ordered Hf0.5Zr0.5O2 (Pm, no. 6) was studied in DFT (r2SCAN) (remark: doubtful), where its hole mass (harmonic mean over directions) equals 2.922 m_e.
C8H4Cl2N2 (C2/c, no. 15) (at 4 GPa) was studied in rVV10, where its volume equals 10.1 Å³/atom. When C8H4Cl2N2 (C2/c) at ambient pressure is measured, the volume is 12.25 Å³/atom (120 K, diffraction).
LiTlO (Pmmn, no. 59) was studied in vdW-DF-C09 (remark: doubtful), where its hole mass (harmonic mean over directions) equals 0.553 m_e.
Within MACE-MPA-0 (machine-learned potential), ordered Mg0.2Hg0.8S0.8Te0.2 (I-4m2, no. 119) is found to have a shear modulus (Hill average) of 14.21 GPa, a Young's modulus (Hill average) of 38.60 GPa, an elastic constant C11 of 69.56 GPa, an elastic constant C12 of 25.33 GPa, an elastic constant C13 of 40.29 GPa and an elastic constant C33 of 58.33 GPa.
Within SevenNet-0 (machine-learned potential), Hg2CdSn2S5 (R3m, no. 160) (remark: without LO-TO splitting) is found to have a highest zone-center phonon frequency of 236 cm-1.
PbSnMgTe3 (C2/c, no. 15) (C2 order with 71% unlike pairs) was studied in DFT (PBEsol), where its volume equals 30.2 Å³/atom.
Within hybrid DFT (HSE06), Fe3Rh2PtNi2 (Cm, no. 8) is found to have a net magnetic moment of 1.75 μB/atom.
Within PET-OMat-S (machine-learned potential), LaPt4Ag (F-43m, no. 216) is found to have a shear modulus (Hill average) of 58.94 GPa, a Young's modulus (Hill average) of 156.2 GPa, an elastic constant C11 of 212.9 GPa, an elastic constant C12 of 116.1 GPa, an elastic constant C44 of 67.26 GPa and a Poisson's ratio (Hill average) of 0.325.
Within DFT (r2SCAN), Ge2SnSSe2 (Imm2, no. 44) is found to have a density of 5.176 g/cm³, a mean distance to the nearest neighbour of 2.616 Å, a lattice constant a of 3.893 Å, a lattice constant b of 5.752 Å, a lattice constant c of 13.01 Å and a mean distance from the Ge site to its 6 nearest neighbours of 2.891 Å.
Ga6P2AsSb3 (P3m1, no. 156) (+2% biaxial strain in the (0001) plane) was studied in DFT-LDA, where its energy relative to the unstrained cell equals 8.314 meV/atom and its mean in-plane stress, positive in tension equals 2.752 GPa.
Within DFT (PBEsol), CaC2 (calcium carbide) (I4/mmm, no. 139) (at 8 GPa) is found to have a static dielectric constant of 8.9.
Within DFT (r2SCAN), Cd3BeS2Te2 (Pm, no. 6) (+1.5% biaxial strain in the (001) plane, other dimensions held) is found to have a mean electron effective mass of 0.16 m_e.
Within DFT (r2SCAN), Cu4Cd2HfSnS8 (Amm2, no. 38) (+0.8% uniaxial strain along [100]) is found to have a volume of 21.2 Å³/atom.
Within HSE06@PBE, Mg2Zn2SiGeO8 (Cm) is found to have a calculated band gap of 3.92 eV.
Sr2Cu3O5 (Cmmm, no. 65) (-1.6% uniaxial strain along [100]) was studied in DFT (r2SCAN), where its volume equals 13.1 Å³/atom.
Within PBEsol+DMFT, Pt5Ni3 (I-4m2, no. 119) is found to have a largest lasting moment of a d shell in the paramagnet of 0.375 μB, a largest instantaneous moment of a d shell of 1.069 μB and a mass enhancement of the quasiparticles of 1.694.
Within DFT (PBEsol), ordered SnS0.25Se0.25Te0.5 (P4/mmm, no. 123) (on the lattice of Ge4SSeTe2) is found to have a density of states within about 0.2 eV of the Fermi level of 0.164 states/eV per atom.
PuNi5 (P6/mmm, no. 191) was studied in DFT-LDA, where its net magnetic moment equals 0.52 μB/atom.
Within DFT (PBEsol), Al6Te2S (C2/m, no. 12) is found to have a formation energy of -0.05 eV/atom.
Within MS-PBEl, Hf2Zr4FeSn2 (Amm2, no. 38) is found to have a density of states within about 0.2 eV of the Fermi level of 1.022 states/eV per atom.
Within DFT (r2SCAN), HfNb3Si2Ge2 (Pm, no. 6) is found to have a volume of 16.4 Å³/atom.
CsTaF6 (R-3) (on the lattice of TlTaF6) was studied in DFT (PBEsol), where its mean distance to the nearest neighbour equals 2.047 Å and its mean distance from the Cs site to its 6 nearest neighbours equals 2.983 Å.
Within r²SCAN+D3(BJ), CS2 (carbon disulfide) (Pbcn, no. 60) (at 2 GPa) is found to have a volume of 22.0 Å³/atom.
Within DFT (PBEsol), Sc3CrHf3N8 (R-3m, no. 166) is found to have a density of states within about 0.4 eV of the Fermi level of 0.278 states/eV per atom, a spin polarisation near the Fermi level of 64.67 % and a largest spin moment on one atom of 2.022 μB.